Calculated properties

| crystal | space group | system | functional | remark | result | observed |
|---|---|---|---|---|---|---|
| Mg2Pd3Sn | P-3m1, No. 164 | - | DFT (PBEsol) | - | elastic stiffness constant C33 220.3 GPa; elastic stiffness constant C44 31.93 GPa; direction-averaged Drude plasma frequency 6.843 eV; intraband plasma energy for polarisation parallel to the basal plane 6.864 eV; bare c-axis plasma frequency ωp,c 6.802 eV; direction-averaged ρλ 9.779 10⁻¹⁶ Ω m² | - |
| Tl2SnHg2Te4 | C2/m, No. 12 | - | DFT (r2SCAN) | - | heat of formation -0.23 eV atom⁻¹ | - |
| ZrGeO4 | I41/a | - | DFT (LDA) | - | volume 10.1 Å³ per atom | volume 10.41 Å³/atom (diffraction) |
| HgGa4P4Se | R3m, No. 160 | - | DFT (PBEsol) | - | volume 21.5 Å³ per atom | - |
| KNa3Pt2H4 | P-4m2 | - | PET-OMAD-S (machine-learned potential) | without LO-TO splitting | highest phonon wavenumber at q = 0 (without LO–TO splitting) 2003 cm^-1 | - |
| CuAl3As2Se2 | P-4m2, No. 115 | - | MACE-MPA-0 (machine-learned potential) | - | volume 22.8 Å³ per atom | - |
| Cd4Co | I4/m | +2.25% biaxial strain in the (001) plane, other dimensions held | PET-OMat-S (machine-learned potential) | without LO-TO splitting | highest phonon wavenumber at q = 0 (without LO–TO splitting) 187 cm^-1 | - |
| NiSnIn | Imma, No. 74 | - | DFT (PBEsol) | without LO-TO splitting | highest phonon wavenumber at q = 0 (without LO–TO splitting) 217 cm^-1 | - |